Calculated properties

crystal & space group & observed & theory & volume [A^3/atom] \\
\hline
CCl4 & I-43m & - & rev-vdW-DF2 & 27.2 \\
K2HfSe3 & C2/m & - & r²SCAN+rVV10 & 27.8 \\
monoclinic LiAs & P21/c, no. 14 & volume 18.01 Å³/atom (diffraction) & r²SCAN & 18.1 \\
monoclinic AgBrCl & C2/m, no. 12 & - & r²SCAN+rVV10 & 26.8 \\
cubic Pd2HgPb & Fm-3m, no. 225 & - & r²SCAN & 18.8 \\
SbCO2I3 & R32 & - & r²SCAN+D4 & 30.8 \\
orthorhombic Cs2PdAs2 & Cmcm, no. 63 & - & r²SCAN+rVV10 & 33.1 \\
hexagonal antiperovskite Ba3SbN & - & - & r²SCAN+rVV10 & 32.5 \\
trigonal Li2MgPb3 & P-3m1, no. 164 & - & r²SCAN & 23.7 \\
monoclinic BaPbBr2Cl2 & Pc, no. 7 & - & r²SCAN & 30.1 \\
orthorhombic Ba2WO5 & Pnma, no. 62 & - & r²SCAN & 15.3 \\
monoclinic Na2BeSiO4 & Cm, no. 8 & Na2BeSiO4 (Pca21): volume 10.51 Å³/atom (diffraction) & r²SCAN & 10.9 \\
tetragonal KZn(SO4)F & P4/n, no. 85 & - & r²SCAN & 15.7 \\
Pd3Ti2Te4 & Cm & - & PBEsol & 24.0 \\
rhombohedral PbPtF6 & R-3m, no. 166 & - & r²SCAN+rVV10 & 13.3 \\
Rb4ZrTe3Se & Pnma & - & r²SCAN & 44.5 \\
Na2(NO3)Cl & P2/c & - & r²SCAN+rVV10 & 14.9 \\
tetragonal ZnIn2Te4 & I-42m, no. 121 & - & r²SCAN+rVV10 & 33.6 \\
RbKWO4 & C2/m & - & r²SCAN & 19.2 \\
orthorhombic RbGaF4 & Cmcm, no. 63 & - & r²SCAN+rVV10 & 15.5 \\
tetragonal ReNCl4 & I4, no. 79 & - & rev-vdW-DF2 & 22.6 \\
Cs2NbO3F & Cm & - & r²SCAN & 18.8 \\
Lu3Ru2Ge3 & Cmcm & - & r²SCAN & 18.9 \\
rhombohedral CaNiF6 & R-3, no. 148 & - & r²SCAN+U & 11.0 \\